First-principles data

Q: What does SevenNet-l3i5 (machine-learned potential) give for Ir2ZrCa (P4/mmm, tetragonal)?
A: The elastic modulus C44 is 28.96 GPa, the ν_H is 0.330, the polycrystalline P-wave velocity is 3.673 km/s, the transverse sound velocity v_t of the polycrystalline aggregate is 1.851 km/s and the Debye temperature from elastic constants is 228.9 K.

Task: estimate the HSE06 result for CuLiNaPS4 (I-4, tetragonal).
Answer: volume 19.8 A^3/atom

Task: estimate the AM05 result for chalcopyrite InAgTe2 (remark: without LO-TO splitting).
Answer: highest phonon wavenumber at q = 0 (without LO–TO splitting) 165 cm^-1
Experimentally, it has a highest zone-centre phonon of 168 cm⁻¹ (far-infrared reflectivity).

Q: What does PBEsol give for NbCo2Al3 (P4/mmm)?
A: The electronic DOS in a window of about ±0.4 eV centered on the Fermi energy is 0.534 states/eV per atom.

Q: What does PBEsol give for YAsTe (P4/nmm, tetragonal) (at 4.5 GPa)?
A: The lowest Γ-point phonon frequency excluding acoustic modes (imaginary reported as negative) is 54.26 cm^-1.

Q: What does LDA give for MnP-type PtGe (-1.5% (100) biaxial strain)?
A: The electronic DOS in a window of about ±0.2 eV centered on the Fermi energy is 0.247 states/eV per atom.

Q: What does optB88-vdW give for In3Ni2CuMg3 (P-62m, hexagonal)?
A: The electronic DOS in a window of about ±0.2 eV centered on the Fermi energy is 0.337 states/eV per atom.

Task: estimate the HSEsol+SOC result for NbTi3C2 (R-3m, rhombohedral).
Answer: volume 13.0 A^3/atom

Q: What does r2SCAN+D3(BJ) give for Sc2Sr3O5S (P4/mmm, tetragonal) (+2.25% (001) biaxial strain) (remark: without LO-TO splitting)?
A: The highest phonon wavenumber at q = 0 (without LO–TO splitting) is 754 cm^-1.

Q: What does HSE06 give for kesterite ZnAg2SiS4?
A: The theoretical E_g (direct) is 2.995 eV and the hole eff. mass (directional harmonic avg.) is 0.917 m₀.
Experimentally, ZnAg2SiS4 (Pc) has an optical gap of 3.28 eV.

Task: estimate the r2SCAN result for Ga3In2P3As2 (R3m, rhombohedral) (+1.5% (11-20) biaxial strain).
Answer: total energy per atom referenced to zero strain 5.003 meV/atom and average in-plane stress (σ_xx + σ_yy)/2 (tensile > 0) 2.242 GPa

Task: estimate the revPBE0 result for AgCaSeCl (R-3m, rhombohedral) (+3% (0001) biaxial strain).
Answer: theoretical E_g (direct) 3.346 eV

Task: estimate the PBEsol result for Fr2AsOClF4 (I4mm, tetragonal).
Answer: elastic modulus C44 3.74 GPa, maximum phonon frequency at Γ (simulation cell) 859.2 cm^-1, ν_H 0.311, polycrystalline P-wave velocity 1.973 km/s, transverse sound velocity v_t of the polycrystalline aggregate 1.032 km/s and Debye temperature from elastic constants 119.7 K

Q: What does MGGAC give for Ba3As5PN8O6 (P1, triclinic) (remark: doubtful)?
A: The hole eff. mass (directional harmonic avg.) is 1.953 m₀.

Task: estimate the r2SCAN result for Ag2La2Ba2SeS5 (Cm, monoclinic).
Answer: volume 27.2 A^3/atom

Q: What does HSE06 give for Pd2SrAs2 (I4/mmm, tetragonal)?
A: The electronic DOS in a window of about ±0.2 eV centered on the Fermi energy is 0.319 states/eV per atom.

Task: estimate the HSE06 result for Al5AsSb4 (I-4, tetragonal) (at 1.5 GPa).
Answer: theoretical E_gap 1.77 eV

Q: What does r2SCAN give for Zn2Mg2SeTe3 (R3m) (+2% uniaxial strain along [11-20])?
A: The volume is 29.5 A^3/atom.

Task: estimate the mBEEF result for Mg2Cd3ZnO6 (C2).
Answer: theoretical E_gap 1.54 eV

Q: What does r2SCAN+D3(BJ)-ATM give for Cu4CaP2 (R-3m, rhombohedral) (-0.5% (0001) biaxial strain)?
A: The theoretical E_gap is 0.00 eV.

Task: estimate the r2SCAN result for NaLi2Se3S6 (Imm2) (remark: doubtful: the cell and its end members may not have kept one structure).
Answer: energy relative to the composition-weighted average of NaLi2Se9 and NaLi2S9 in their Imm2 forms 5.011 meV/atom

Q: What does r2SCAN give for Tl2KBr3 (Immm, orthorhombic)?
A: The static dielectric constant is 12.4.

Task: estimate the LDA result for GeHfO3 (R3m).
Answer: theoretical E_gap 3.50 eV

Task: estimate the HSE06 result for CdMgSTe (R3m, rhombohedral) (+2% (0001) biaxial strain).
Answer: theoretical E_g (direct) 1.702 eV

Task: estimate the PBEsol result for SnPb (R-3m, rhombohedral) (uniaxial strain ε = -1% along [1-100]).
Answer: lowest Γ-point phonon frequency excluding acoustic modes (imaginary reported as negative) 18.69 cm^-1

Q: What does AM05 give for Pb3FeSeTe3 (R3m, rhombohedral) (remark: not the ground state)?
A: The electronic DOS in a window of about ±0.2 eV centered on the Fermi energy is 0.709 states/eV per atom, the near-E_F spin polarization is -95.61 % and the max. atomic spin moment m_s is 3.260 μ_B.

Q: What does HSEsol+SOC give for Ga2CaSi2 (P-3m1, trigonal)?
A: The theoretical E_gap is 0.00 eV.

Q: What does r2SCAN+D3(BJ) give for ZrTe2S6 (C2/m, monoclinic)?
A: The volume is 24.4 A^3/atom.

Q: What does PBE0+SOC give for stannite CdCu2GeSe4 (-3.6% (001) biaxial strain)?
A: The theoretical E_gap is 1.53 eV.
When unstrained CdCu2GeSe4 (α, stannite type, I-42m) is measured, the band gap is 1.2 eV.

Task: estimate the SCAN result for Ga2AlMoSc2 (C2/m, monoclinic) (remark: doubtful: it includes the strain energy of another functional's geometry).
Answer: heat of formation -0.53 eV atom⁻¹

Q: What does r2SCAN give for HfTi3Zr4N2 (Fmmm)?
A: The electronic DOS in a window of about ±0.4 eV centered on the Fermi energy is 0.875 states/eV per atom, the maximum phonon frequency at Γ (simulation cell) is 527.5 cm^-1 and the energy relative to the composition-weighted average of Hf2Zr2N and Ti2Zr2N in their P4/mmm forms is 5.920 meV/atom.

Q: What does MACE-MPA-0 (machine-learned potential) give for PbSn3In4 (C222, orthorhombic)?
A: The transverse sound velocity v_t of the polycrystalline aggregate is 0.848 km/s and the Debye temperature from elastic constants is 94.30 K.